| Compound | Space group | Case | Functional | Remark | Ionization energy [eV] | measured |
|---|---|---|---|---|---|---|
| I2Te2Th | C2/m | nanosheet, 1 layer | DFT-HSE06 | - | 5.99 | - |
| ordered Sc0.5Al0.5N (110) | P4/mmm | 12.9 Å film | DFT (LDA) | - | 3.95 | - |
| RuSeTe | Pmn21 | (100) surface, 9.9 Å film | DFT-HSE06 | doubtful: the step to a band edge, which was taken from another method's bands, may not hold here | 5.46 | - |
| ordered W0.5Mo0.5S2 | - | gallium dopant on a tungsten site (GaW) in a sheet, 16.7% Ga | DFT-HSE06 | - | 6.12 | - |
| CsCNS | - | (100) film, about 8 Å thick, with Se for the outermost S | DFT-PBE | - | 5.32 | - |
| CGeSi2 (11-20) | P3m1 | 6.9 Å film | DFT-PBEsol | - | 4.44 | - |
| Mo2SeS3 | Cm | sheet, 1 layer | PBE+D3(BJ) | doubtful | 5.50 | - |
| Al2In2N3P (010) | Cm | 3.5 Å film | DFT-HSE06 | - | 6.34 | - |
| ordered Bi2Se1.5Te1.5 | P2/m | nanosheet, 1 layer | DFT-HSE06 | - | 5.97 | - |
| ordered AlSe0.5S0.5 | R3m | nanosheet, 1 layer | PBE+D3(BJ) | - | 6.01 | - |
| HgTe | F-43m | (110) surface, 13.8 Å film | DFT-HSE06 | - | 5.30 | HgTe (F-43m): ionisation energy 5.5 eV (photoelectric threshold) |
| ordered Ga0.2Al0.8As (100) | Imm2 | 8.1 Å film | RPBE | - | 5.12 | - |
| CuPt-ordered In0.5Al0.5P (11-20) | - | 6.0 Å film | HSE06@PBE | - | 5.89 | - |
| CsCl (cesium chloride) | Pm-3m | (110) surface, 8.4 Å film | DFT-r2SCAN | - | 5.69 | CsCl (Pm-3m): ionisation energy 7.71 eV (photoelectric threshold) |
| wurtzite indium phosphide (11-20) | P6_3mc | 8.3 Å film | DFT-r2SCAN | - | 5.61 | InP (F-43m): ionisation energy 5.7 eV (photoemission threshold) |
| wurtzite zinc sulfide (10-10) | - | 6.6 Å film | DFT-PBE | - | 5.95 | ZnS (phase not stated): ionisation energy 7.5 eV (photothreshold) |
| InGaAsSb | P3m1 | (11-20) surface, 4.4 Å film | DFT-PBE | - | 5.21 | - |
| MgCdSSe | P3m1 | (11-20) surface, 8.3 Å film | HSE06@PBE | - | 6.91 | - |
| Bi2GeTe4 | R3m | nanosheet, 1 layer | DFT-PBE | doubtful | 4.63 | - |
| ZrSe2 (zirconium diselenide) | Pca2_1 | (100) surface, 10.0 Å film | DFT-PBE | - | 4.07 | ZrSe2 (P-3m1): ionisation energy 6.12 eV (single crystal, (001) face, photoemission) |
| GaS (gallium(II) sulfide) | R-3m | nanosheet, 1 layer | vdW-DF-C09 | - | 6.20 | GaS (P63/mmc): ionisation energy 6.5 eV (ultraviolet photoemission in ultrahigh vacuum) |
| sodium beryllium arsenide (NaBeAs) | P6_3/mmc | (11-20) surface, 9.6 Å film | DFT-PBE | - | 4.42 | - |
| MoSSe | P-3m1 | nanosheet, 4 layers | DFT (LDA) | - | 4.81 | - |
| tin platinum selenide (SnPtSe4) | C2/m | nanosheet, 1 layer | DFT-PBEsol | - | 5.45 | - |